Computed values

DFT (r2SCAN) run on La2MgGeO6 (Fm-3m, no. 225) finished: calculated energy band gap = 3.89 eV
DFT (r2SCAN) run on ordered Na0.75Li0.25Mg0.5Zn0.5F3 (I41/acd, no. 142) finished: calculated energy band gap = 5.73 eV
DD-r²SCANH with spin-orbit coupling run on La2Hf2O7 pyrochlore finished: calculated energy band gap = 6.86 eV [lab value: La2Hf2O7 (Fd-3m): band gap = 5.6 eV (film, photoconductivity)]
an optimally tuned hybrid with spin-orbit coupling run on ordered CuGa0.5Al0.5O2 (P-3m1, no. 164) finished: calculated energy band gap = 3.41 eV [lab value: CuGa0.5Al0.5O2 (alloy, R-3m): band gap = 2.84 eV (optical absorption)]
DFT (r2SCAN) run on SrZnAsH (P4/nmm) finished: calculated energy band gap = 0.96 eV
r²SCAN+rVV10 run on TlLaMgTeO6 (P4/nmm, no. 129) finished: calculated energy band gap = 2.24 eV
hybrid DFT (HSE06) run on Cs8K4La4H3F21 (P-1, no. 2) finished: calculated energy band gap = 4.33 eV
hybrid DFT (HSE06) run on LaSiTe3 (P21/c, no. 14) finished: calculated energy band gap = 2.03 eV
hybrid DFT (HSE06) run on Sr3As2O6 (R-3, no. 148) finished: calculated energy band gap = 4.70 eV
hybrid DFT (HSE06) run on K3Zn2TaTe6 (I4/mcm) finished: calculated energy band gap = 1.47 eV
r²SCAN+rVV10 run on Rb8Hg2Al5VTe16 (P-42m, no. 111) finished: calculated energy band gap = 0.63 eV
DFT (r2SCAN) run on Zr2ZnGa5 (I-4m2, no. 119) finished: calculated energy band gap = 0.00 eV
hybrid DFT (HSE06) run on CuHgBeInTe4 (I-4, no. 82) finished: calculated energy band gap = 1.43 eV
hybrid DFT (HSE06) run on Li5TiP3 (Imm2) finished: calculated energy band gap = 1.85 eV
hybrid DFT (HSE06) run on ordered CsMg4Sb0.375As2.625 (P4mm, no. 99) finished: calculated energy band gap = 1.77 eV
r²SCAN+rVV10 run on Na2Cu17 (P4/nmm, no. 129) finished: calculated energy band gap = 0.00 eV